{"compound": "WSi3O8", "space_group": "C2", "method": "GGA-PBEsol", "formation enthalpy [eV per atom]": -2.47}
{"compound": "wurtzite InN", "space_group": "No. 186", "method": "DFT-LDA", "remark": "doubtful", "shear modulus (VRH average) [GPa]": 55.20, "VRH-averaged elastic modulus E [GPa]": 147.1, "C11 [GPa]": 226.6, "C12 [GPa]": 117.5, "C13 [GPa]": 96.87, "C33 [GPa]": 237.4, "experimental value": "C12 104 GPa (298 K); InN (P63mc): C11 225 GPa (film, grazing-incidence inelastic x-ray scattering), C13 108 GPa (film, grazing-incidence inelastic x-ray scattering), C33 265 GPa (film, grazing-incidence inelastic x-ray scattering)"}
{"compound": "tetragonal perovskite BaO3Ti", "system": "external pressure of 5 GPa", "method": "rigid-ion Morse (force field)", "remark": "doubtful", "volume per atom [Å3/atom]": 12.5, "experimental value": "BaO3Ti (P4mm) at ambient pressure: volume 12.81 Å³/atom (298 K, diffraction)"}
{"compound": "orthorhombic GeNi", "system": "under biaxial strain of +0.8% in the (010) plane", "method": "PET-OMAD-S (machine-learned potential)", "volume per atom [Å3/atom]": 13.2, "experimental value": "unstrained GeNi (Pnma): volume 13.40 Å³/atom (diffraction)"}
{"compound": "zinc-blende HgS", "method": "PET-OMat-S (machine-learned potential)", "volume per atom [Å3/atom]": 27.0, "experimental value": "volume 25.05 Å³/atom (diffraction)"}
{"compound": "MoSe4W", "system": "2D sheet", "method": "r²SCAN", "ionization potential (IP) [eV]": 5.45}
{"compound": "NiAs-type CrTe", "system": "nonmagnetic calculation", "method": "GGA-PBE", "remark": "doubtful: it includes the strain energy of another functional's geometry", "energy relative to the FM-initialized state [meV per Cr atom]": 465.6}
{"compound": "CdHg2Te3", "space_group": "C2", "system": "+1.5% uniaxial strain along [100]", "method": "GGA-PBE", "remark": "without LO-TO splitting", "highest phonon wavenumber at q = 0 (without LO–TO splitting) [cm^-1]": 172}
{"compound": "O2PbSTi", "space_group": "No. 123", "method": "LAK", "theoretical band gap Eg [eV]": 0.58}
{"compound": "Cu2LiNi", "space_group": "No. 123", "method": "DFT-LDA", "volume per atom [Å3/atom]": 10.5}
{"compound": "Cd2SSe", "space_group": "No. 115", "system": "uniaxially strained by +2% along [100]", "method": "CHGNet 0.3.0+D3(BJ) (machine-learned potential)", "remark": "without LO-TO splitting", "highest phonon wavenumber at q = 0 (without LO–TO splitting) [cm^-1]": 226}
{"compound": "Ca2MnO8Ti2", "space_group": "No. 12", "method": "DFT-LDA", "largest on-site spin moment [μB]": 2.874}
{"compound": "wurtzite CSi", "system": "input structure: wurtzite (B4)", "method": "GGA-PBE", "relative energy E_rel (reference: P3m1 structure) [meV atom⁻¹]": 2.80}
{"compound": "cubic O3PbZr", "space_group": "No. 221", "system": "Pmmm initial structure", "method": "GGA-PBE", "formation enthalpy [eV per atom]": -2.44}
{"compound": "Co2PBr", "space_group": "P-6m2", "system": "-1% biaxial strain in the (0001) plane", "method": "r²SCAN", "theoretical band gap Eg [eV]": 0.00}
{"compound": "GePt2", "space_group": "No. 194", "system": "external pressure of 4.5 GPa", "method": "r²SCAN", "lattice constant a [angstrom]": 4.172, "lattice constant c [angstrom]": 6.092, "ρ_calc [g cm⁻³]": 16.74, "mean nearest-neighbour (NN) spacing [angstrom]": 2.556, "mean first-shell distance ⟨R⟩ for the Pt site [angstrom]": 2.828}